MgZn₃O₄ in Pm-3m, cubic
functional: HSE06@PBE
computed electronic band gap: 3.01 eV
lab value: Mg0.25Zn0.75O (alloy, wurtzite, P63mc): band gap 3.8 eV (film, 300 K, optical absorption)

GaAs, [110] axis strained uniaxially by +1.2%
functional: GW (G0W0@PBE)
computed electronic band gap: 1.11 eV
lab value: unstrained GaAs (ZnS type, F-43m): band gap 1.35 eV (298 K)

SrGaSnH in P3m1, trigonal
functional: GLLB-SC
computed electronic band gap: 0.88 eV

Mo3Ag in Pm-3m, on the lattice of Mo3Ni
functional: DFT-PBEsol
computed electronic band gap: 0.00 eV

CaMg₂As₂ in P-3m1, trigonal, +1.5% biaxial strain parallel to (0001)
functional: HSE06@PBE
computed electronic band gap: 1.80 eV

InAlP2 in P-4m2
functional: GW (G0W0@LDA)
computed electronic band gap: 2.29 eV
lab value: Al0.5In0.5P (alloy, F-43m): smallest direct gap 2.61 eV (film, 6e+17 carriers per cm³, p-type cladding layer in laser structure, photoreflectance)

sphalerite (ZnS), [111] axis strained uniaxially by -0.8%
functional: DFT-HSE06
computed electronic band gap: 3.46 eV
lab value: unstrained ZnS (sphalerite, F-43m): band gap 3.6 eV (at Γ)

CdZn₂Se₃ in I-4m2, tetragonal, keeping the MgZn₂Se₃ lattice
functional: HSE06@PBE
computed electronic band gap: 2.00 eV